First-principles data

Zn2Cd3SeTe4 in Cm by r²SCAN -> density 5.638 g/cm³, mean distance to the nearest neighbour 2.634 Å, lattice constant a 14.73 Å, lattice constant b 4.447 Å, lattice constant c 10.90 Å, β of the conventional cell 119.3 °
Ba2HfMoO6 in Fm-3m by SevenNet-0 (machine-learned potential) -> volume 14.6 Å³/atom
Ba2NiPdSb2 in P-6m2 by HSE12 -> density of states within about 0.2 eV of the Fermi level 0.309 states/eV per atom, spin polarisation near the Fermi level -53.79 %, largest spin moment on one atom 1.006 μB
Pd2PtTl in P4/mmm by GGA-PBEsol -> density of states within about 0.2 eV of the Fermi level 0.891 states/eV per atom, mean Fermi velocity 3.320 10⁵ m/s
C16H22Br6F2P2Sn in P-1 by HSE06+D3(BJ) (remark: doubtful: it includes the strain energy of another functional's geometry) -> formation energy -0.32 eV/atom
NiPdSi4Ti2 in Pm, -2.4% strain applied along the [010] axis by PET-OMat-S (machine-learned potential) -> volume 13.8 Å³/atom
Au2GeSe3 in Cc by GGA-PBEsol -> lattice constant a 6.764 Å, lattice constant b 12.68 Å, lattice constant c 6.645 Å, density 8.223 g/cm³, mean distance to the nearest neighbour 2.435 Å, β of the conventional cell 94.26 °
NbSeSH in R3m, -1.5% uniaxial strain along [11-20] by HSE06+D3 -> volume 15.5 Å³/atom
Br2I4Rb2V in I4/mmm by WC -> largest spin moment on one atom 1.110 μB
CoCs5O2Se in P4/mmm by DD-r²SCANH -> largest spin moment on one atom 1.959 μB
Nb3Mo13 in Amm2, at 20 GPa by HSE -> calculated band gap 0.00 eV
Mn3Fe2Ni2 in Imm2 by MEAM (force field) -> volume 11.9 Å³/atom
brookite O2Ti, +0.75% strain applied along the [100] axis by r²SCAN -> longest distance from O to its first shell of neighbours 2.049 Å, mean transverse strain -0.252 %
ReV8 in I4/mmm by GGA-PBEsol -> elastic constant C33 359.1 GPa, elastic constant C44 47.99 GPa, Poisson's ratio (Hill average) 0.368, longitudinal speed of sound in a polycrystal 6.013 km/s, transverse speed of sound in a polycrystal 2.744 km/s, elastic Debye temperature 390.9 K
Co2MnPt9 in P4/mmm by HSE03 -> calculated band gap 0.00 eV
RbPaF6 in Cmme, at 2.5 GPa by r²SCAN+D3(BJ) -> longest distance from F to its first shell of neighbours 2.630 Å, change in volume -13.43 %
Bi2CdKMgNa in Pmm2 by DFT-LDA -> calculated band gap 0.00 eV
cubic KCdF3 in Pm-3m by evGW0@r²SCAN -> calculated band gap 6.77 eV
Ag7Al in Fmmm by HSE (remark: without LO-TO splitting) -> highest zone-center phonon frequency 185 cm-1
P2ScTi3 in I4mm by r²SCAN -> density of states within about 0.2 eV of the Fermi level 0.745 states/eV per atom, shear modulus (Hill average) 84.04 GPa, Young's modulus (Hill average) 209.4 GPa, elastic constant C11 207.7 GPa, elastic constant C12 109.1 GPa, elastic constant C13 78.74 GPa
O12Ru7Si2 in C2/c by DFT-LDA -> volume 10.1 Å³/atom
CoCu3Sn4 in P4/mmm by N12 (remark: doubtful: it includes the strain energy of another functional's geometry) -> formation energy 0.02 eV/atom
Rb2MoBr5I in I4mm by DFT-LDA -> density of states within about 0.2 eV of the Fermi level 0.612 states/eV per atom, spin polarisation near the Fermi level 100 %, largest spin moment on one atom 1.610 μB
Pt3S2Se3Te in Cm, -4.5% biaxial (010) strain at constant perpendicular cell length by r²SCAN -> density of states within about 0.2 eV of the Fermi level 0.193 states/eV per atom
AgCsS3 in C2/c by MS0 -> calculated smallest direct gap 2.269 eV
Bi4H4In4KRb3 in R3m by HSE -> formation energy -0.27 eV/atom
Ta2Fe3Co in R-3m, spins parallel by r²SCAN -> net magnetic moment 1.44 μB/atom
Cu2F6Ti in P-31m by rMS-RPBEl -> formation energy -2.08 eV/atom
DyHgPb in F-43m by DFT-LDA -> net magnetic moment 1.46 μB/atom
GeNi2Pt2Si3 in Pm by GGA-PBEsol -> formation energy -0.60 eV/atom
hexagonal close-packed Lu, +0.75% strain applied along the [11-20] axis by WC -> calculated band gap 0.00 eV; vs experimental value: unstrained Lu (P63/mmc): band gap = 0 eV (a metal, no gap)
In3N4Sc in Pm-3m by r²SCAN -> calculated smallest direct gap 1.182 eV